trigonal Ga$_5$AlN$_5$P [P3m1]; PBE+D3; atomic volume: 12.8 A^3/atom
orthorhombic Si$_2$GeO$_6$ [C222]; LDA; m$_e$*: 0.54 m0
trigonal Mg$_3$Zn$_3$STe$_5$ [P3m1]; PBEsol+D3(BJ); m$_e$*: 0.14 m0
trigonal Cu$_2$InScO$_4$ [P-3m1]; PBEsol (remark: doubtful); harmonic average of the effective mass of holes over crystal directions: 1.863 m0
monoclinic TaNbO$_5$ [Cm]; r2SCAN; atomic volume: 17.3 A^3/atom
ordered AlSe$_{0.5}$S$_{0.5}$, 2D form, ε$_{biax}$ = +2% in plane; LDA; harmonic average of the effective mass of holes over crystal directions: 2.381 m0; E$_{strain}$: 6.674 meV per atom; mean in-plane 2D stress (positive = tensile): 1.950 N/m
tetragonal Ru$_5$Cu$_2$Al$_7$ [P4/mmm]; PBE (remark: doubtful: the average over energy may be far from the value at the Fermi level itself, and can even change the other way); DOS within ~0.4 eV of E$_F$: 0.475 states/eV per atom
orthorhombic La$_2$ZrTiO$_7$ [Cmc2$_1$], +2% [100] uniaxial strain; PBEsol; calculated lowest direct bandgap: 2.860 eV
rock salt zirconium nitride; LDA; DOS within ~0.2 eV of E$_F$: 0.317 states/eV per atom; average band velocity magnitude at E$_F$: 10.59 10⁵ m/s; Hill shear modulus: 172.4 GPa; Young's modulus E in the Hill approximation: 430.5 GPa; elastic modulus C$_{11}$: 629.4 GPa; elastic modulus C$_{12}$: 112.9 GPa; vs experiment: shear modulus = 160 GPa, Young's modulus = 510 GPa (fcc), C11 = 471 GPa (295 K, neutron scattering), C12 = 88 GPa (rock salt)
orthorhombic KAlSTe [Pmm2], P = 3 GPa; PBEsol; DOS within ~0.2 eV of E$_F$: 0.035 states/eV per atom
trigonal In$_3$NP$_2$ [P3m1]; PBEsol; length of lattice vector a: 3.942 Å; c-axis length: 9.764 Å; crystal density: 5.312 g/cm³; average nearest-neighbour interatomic distance: 2.353 Å
tetragonal ordered SrZr$_{0.5}$Ti$_{0.5}$O$_3$ [P4/mcc], (001) plane strained biaxially by +3%; optB88-vdW; E$_{strain}$: 20.48 meV per atom; mean in-plane stress σ$_∥$ (positive = tensile): 8.024 GPa
cubic barium peroxide [Fm-3m]; MACE-MPA-0 (machine-learned potential); relative energy vs. the I4/mmm polymorph: 632.6 meV per atom
trigonal ordered In$_{0.25}$Ga$_{0.75}$N [P3m1], (0001) plane strained biaxially by +0.5%; PET-OMAD-S (machine-learned potential); atomic volume: 12.5 A^3/atom
NbZrSi2O8 [I-4m2]; SevenNet-0 (machine-learned potential); Hill shear modulus: 75.89 GPa; Young's modulus E in the Hill approximation: 200.7 GPa; elastic modulus C$_{11}$: 318.4 GPa; elastic modulus C$_{12}$: 69.64 GPa; elastic modulus C$_{13}$: 140.4 GPa; elastic modulus C$_{33}$: 385.3 GPa
rhombohedral ordered K$_{0.5}$Na$_{0.5}$I [R-3m], (0001) plane strained biaxially by -1.5%; PET-MAD-S 1.6 (machine-learned potential) (remark: without LO-TO splitting); highest optical phonon frequency at Γ: 156 cm-1
cubic W$_2$Cu [Fm-3m]; EAM (force field); longitudinal sound speed in the polycrystalline material: 4.275 km/s; transverse sound velocity v$_t$ of the polycrystalline aggregate: 1.750 km/s; Debye temperature (elastic): 228.4 K
monoclinic Pt$_3$CoGeSi$_3$ [Pm], P = 16 GPa; optB88-vdW; DOS within ~0.2 eV of E$_F$: 0.269 states/eV per atom
tetragonal CsKMgSe$_2$ [P-4m2], lattice fixed to that of CsKMgTe$_2$; PBE0@PBE; calculated electronic band gap: 2.53 eV
tetragonal AlSiGeTaO$_8$ [I-4m2], (001) plane strained biaxially by +1%; r2SCAN; atomic volume: 10.2 A^3/atom
wurtzite gallium arsenide [P6$_3$mc], (0001) plane strained biaxially by -1.2%; LDA; E$_{strain}$: 3.547 meV per atom; mean in-plane stress σ$_∥$ (positive = tensile): -2.196 GPa
trigonal CrCuSeTe [P3m1]; PBEsol; crystal density: 7.159 g/cm³; average nearest-neighbour interatomic distance: 2.630 Å; length of lattice vector a: 3.879 Å; c-axis length: 5.735 Å; mean distance d$_{avg}$ of the 8 nearest atoms from the Cu site: 2.723 Å
monoclinic GeSi$_2$N$_4$ [P2$_1$/m], +2% strain along [010], no Poisson relaxation; PET-OMat-S (machine-learned potential); E$_{strain}$: 6.521 meV per atom; uniaxial stress σ (positive in tension): 8.942 GPa
gallium telluride, 2D form, ε$_{biax}$ = +2% in plane; PBEsol; conduction band minimum below the vacuum level: 3.89 eV
trigonal InAuSb$_2$ [P3m1]; PBEsol; DOS within ~0.2 eV of E$_F$: 0.521 states/eV per atom; average band velocity magnitude at E$_F$: 6.586 10⁵ m/s
orthorhombic Lu$_3$Mn$_9$Ni$_2$ [Immm]; PBE; length of lattice vector a: 3.996 Å; unit cell dimension b: 8.897 Å; c-axis length: 11.64 Å
half-Heusler ZrCoAs; WC; elastic modulus C$_{44}$: 82.98 GPa; ν (Hill average): 0.275; longitudinal sound speed in the polycrystalline material: 6.061 km/s; transverse sound velocity v$_t$ of the polycrystalline aggregate: 3.379 km/s; Debye temperature (elastic): 443.9 K
monoclinic ordered MoSe$_{0.75}$Te$_{1.25}$ [Pm], -3% biaxial strain in (001), no Poisson relaxation; GLLB-SC; calculated lowest direct bandgap: 1.001 eV
tetragonal TaCo$_{15}$Al$_4$ [P4/mmm]; PBE; atomic volume: 11.5 A^3/atom
gallium(II) sulfide, 2D form, ε$_{biax}$ = +2.4% in plane; PBE0; conduction band minimum below the vacuum level: 3.80 eV
trigonal GeSiCSn [P3m1]; rev-vdW-DF2; length of lattice vector a: 3.120 Å; c-axis length: 8.278 Å; crystal density: 5.508 g/cm³; average nearest-neighbour interatomic distance: 2.159 Å
tetragonal ReMoO$_6$ [P4/mmm], (001) plane strained biaxially by -2%; PBEsol; DOS within ~0.2 eV of E$_F$: 0.154 states/eV per atom; E$_{strain}$: 24.67 meV per atom; mean in-plane stress σ$_∥$ (positive = tensile): -15.01 GPa